cubic Hf₄GaS₈ (#216), with the lattice vectors of Ti₄GaS₈ by HSE06 → DOS within ~0.4 eV of E_F 0.246 states/eV per atom, Voigt–Reuss–Hill shear modulus 35.80 GPa, Hill Young's modulus E_H 97.91 GPa, elastic stiffness constant C11 165.7 GPa, elastic stiffness constant C12 102.0 GPa, elastic stiffness constant C44 38.69 GPa
rhombohedral Pb₃Be₄S₃Te₄ (#160) by PBEsol → DOS within ~0.4 eV of E_F 0.235 states/eV per atom
orthorhombic Ni₆Cu₅Al (#71), +2% axial strain along [010] at fixed cross-section by EV93 → DOS within ~0.4 eV of E_F 1.141 states/eV per atom
hexagonal ZrCr₆Ge₆ (#191) by MS-PBEl → DOS within ~0.4 eV of E_F 0.698 states/eV per atom
monoclinic VAu₄ (#12), under biaxial strain of -2.4% in the (001) plane by r2SCAN → DOS within ~0.4 eV of E_F 0.488 states/eV per atom, largest single-site spin moment (m_max) 2.415 Bohr magnetons, energy relative to the unstrained structure 9.825 meV per atom, mean in-plane stress σ_∥ (positive = tensile) -2.875 GPa; vs experiment: unstrained VAu4 (I4/m): ordered moment = 1 μB (for V, pulsed-field magnetization)
MnTiVSe4 (Cm), spins 90° spiral by WC → DOS within ~0.4 eV of E_F 0.714 states/eV per atom, largest single-site spin moment (m_max) 3.874 Bohr magnetons
cubic Mo₄Cr₃WMn₄In₄ (#215) by TM (remark: doubtful) → DOS within ~0.4 eV of E_F 0.773 states/eV per atom, spin polarisation of the electronic states near the Fermi level -52.26 %, largest single-site spin moment (m_max) 1.702 Bohr magnetons
trigonal Hf₂MoSiC₄ (#156), P3m1 configuration, 30% heteroatomic pairs by HSE06 → DOS within ~0.4 eV of E_F 0.217 states/eV per atom
Mn23B6 (Fm-3m), at 1.5 GPa by r2SCAN (remark: doubtful) → DOS within ~0.4 eV of E_F 0.722 states/eV per atom, spin polarisation of the electronic states near the Fermi level 4.35 %, largest single-site spin moment (m_max) 3.476 Bohr magnetons
monoclinic Fe₂Mn (#12), +3% axial strain along [010] at fixed cross-section by HSE06 → DOS within ~0.4 eV of E_F 0.415 states/eV per atom, largest single-site spin moment (m_max) 3.502 Bohr magnetons
tetragonal Ru₂NiCuAl₂ (#99), external pressure of 5 GPa by LAK → DOS within ~0.4 eV of E_F 0.787 states/eV per atom
tetragonal HfPdFeGa (#119) by MGGAC → DOS within ~0.4 eV of E_F 0.525 states/eV per atom, largest single-site spin moment (m_max) 1.917 Bohr magnetons
SnHg5S6 (P2/m) by r2SCAN → DOS within ~0.4 eV of E_F 0.186 states/eV per atom
trigonal Ge₈SiC₇ (#156), external pressure of 1 GPa by LAK → DOS within ~0.4 eV of E_F 0.222 states/eV per atom
orthorhombic MgSc₅Ni₃Ag₃ (#44) by HSE06 → DOS within ~0.4 eV of E_F 0.521 states/eV per atom
trigonal GePbC₂ (#156), external pressure of 4 GPa by LDA → DOS within ~0.4 eV of E_F 0.119 states/eV per atom
orthorhombic Cu₃ZnAl₂ (#74), under biaxial strain of -3.6% in the (001) plane by r2SCAN (remark: doubtful: the k-mesh, or the interpolation on it, may be too coarse) → DOS within ~0.4 eV of E_F 0.170 states/eV per atom
Sc6AsP2Sb3 (C2/m), -1.5% biaxial strain in the (010) plane, other dimensions held by r2SCAN+SOC → DOS within ~0.4 eV of E_F 0.195 states/eV per atom
monoclinic Ti₂Ta₂Se₇Te (#6), with the lattice vectors of Hf₂Ta₂Se₇Te by rev-vdW-DF2 → DOS within ~0.4 eV of E_F 0.510 states/eV per atom
cubic Sc₄NiPt₃Cu₄Sn₄ (#215), under biaxial strain of +1% in the (001) plane by r2SCAN → DOS within ~0.4 eV of E_F 0.333 states/eV per atom, mean in-plane stress σ_∥ (positive = tensile) 0.302 GPa
trigonal Hf₂NiCu₃AlGa (#156), under biaxial strain of +2.25% in the (0001) plane by PBEsol → DOS within ~0.4 eV of E_F 0.428 states/eV per atom, energy relative to the unstrained structure 13.58 meV per atom, mean in-plane stress σ_∥ (positive = tensile) 6.509 GPa
Li7Mg5Ni4Ag2 (Cm), -1% biaxial strain in the (001) plane by PBEsol → DOS within ~0.4 eV of E_F 0.410 states/eV per atom, energy relative to the unstrained structure 1.051 meV per atom, mean in-plane stress σ_∥ (positive = tensile) -1.117 GPa
hexagonal tantalum disulphide (TaS₂) (#187) by BEEF-vdW → DOS within ~0.4 eV of E_F 0.641 states/eV per atom
Ti2FeAuCo2Al2 (P-4m2), +1.5% biaxial strain in the (001) plane, other dimensions held by PBEsol → DOS within ~0.4 eV of E_F 0.612 states/eV per atom, largest single-site spin moment (m_max) 1.078 Bohr magnetons, energy relative to the unstrained structure 7.227 meV per atom, mean in-plane stress σ_∥ (positive = tensile) 5.605 GPa
tetragonal FePd₃ (#123) by HISS → DOS within ~0.4 eV of E_F 0.493 states/eV per atom, spin polarisation of the electronic states near the Fermi level -25.98 %, largest single-site spin moment (m_max) 3.958 Bohr magnetons; vs experiment: FePd3 (ordered, Pm-3m): ordered moment = 3.1 μB (for Fe)
Ba2SrY3Ag3Sn3 (Imm2) by r2SCAN+SOC → DOS within ~0.4 eV of E_F 0.522 states/eV per atom
monoclinic Y₃ScGa₂Se₆ (#8), under biaxial strain of +1.6% in the (100) plane by HSE06 → DOS within ~0.4 eV of E_F 0.399 states/eV per atom, energy relative to the unstrained structure 3.858 meV per atom, mean in-plane stress σ_∥ (positive = tensile) 1.578 GPa
triclinic C₁₄H₈CuP₆O₂ (#2), external pressure of 3 GPa by r2SCAN+D3(BJ) → DOS within ~0.4 eV of E_F 0.089 states/eV per atom
tetragonal Sc₂CrPt₉ (#123) by LAK → DOS within ~0.4 eV of E_F 0.781 states/eV per atom, spin polarisation of the electronic states near the Fermi level 24.41 %, largest single-site spin moment (m_max) 3.321 Bohr magnetons
trigonal Hf₃TiC₂S₂ (#164), under biaxial strain of -1.2% in the (0001) plane by PBEsol (remark: doubtful: the average over energy may be far from the value at the Fermi level itself, and can even change the other way) → DOS within ~0.4 eV of E_F 0.200 states/eV per atom
V4Pd5Pt3 (C2) by LAK → DOS within ~0.4 eV of E_F 0.740 states/eV per atom
PuGe2 (C2/c), +1.5% uniaxial strain along [001] by PBEsol (remark: doubtful: the cells may differ in a second way, such as a distortion that only some of them made, so their differences needn't come from the stated change) → DOS within ~0.4 eV of E_F 2.106 states/eV per atom, energy relative to the unstrained structure 0.044 meV per atom, uniaxial stress (+ tensile, − compressive) 0.786 GPa